Calculated properties

* TaNb3N4 (space group Imm2): r2SCAN a-axis lattice constant 2.950 Å, lattice parameter b 11.52 Å, lattice constant c 5.109 Å, ρ 9.864 g/cm3, average nearest-neighbor distance 2.222 Å
* Mo2ReS6 (space group Cm), -4.5% isotropic strain within the (001) plane: PBE electronic density of states near the Fermi level (within about 0.2 eV) 0.310 states/eV per atom
* NaLaSn2O6 (space group Fm-3m), under 7.5 GPa: r2SCAN electron effective mass m* 0.26 m0
* SnGeBi4Te8 (space group C2/m), (001) biaxial strain, ε∥ = -2.25%, ε⊥ = 0: PBE electronic density of states near the Fermi level (within about 0.4 eV) 0.445 states/eV per atom
* wurtzite MgSe (space group P6_3mc): PBE average volume per atom 27 Å^3/atom
* MnCoPd2 (space group Pmmm), +1% uniaxial strain parallel to [001]: AM05 net magnetization 1.6 Bohr magnetons per atom
* CsRbGeI6 (space group F-43m): MACE-MPA-0 (machine-learned potential) lowest zone-center optical phonon frequency (negative if imaginary) 10.67 cm⁻¹
* AlB2-type HfB2: r²SCAN+rVV10 elastic constant C33 473.1 GPa, elastic constant C44 276.9 GPa, VRH Poisson's ratio 0.131, aggregate compressional wave velocity VP 7.352 km s⁻¹, aggregate shear-wave velocity VS 4.791 km s⁻¹, Debye temperature ΘD from the average sound velocity 730.1 K; vs experimental value: Poisson's ratio 0.12 (AlB2 type), Debye temperature 550 K
* WMoSe4, free-standing 2D crystal: PBE0@PBE ionization energy 5.8 eV
* SiSe2 (space group Pa-3): PBE+D3(BJ) average volume per atom 19 Å^3/atom; vs experimental value: SiSe2 (Ibam): volume 28.28 Å³/atom (diffraction)
* VTaO4 (space group Cmmm), +1% isotropic strain within the (100) plane: PET-OMat-S (machine-learned potential) elastic strain energy 3.469 meV per atom, direction-averaged in-plane stress σip (positive for tension) 4.667 GPa
* Cd2Sb2Te5 (space group P-3m1): PET-OMat-S+D3(BJ) (machine-learned potential) lowest zone-center optical phonon frequency (negative if imaginary) 31.21 cm⁻¹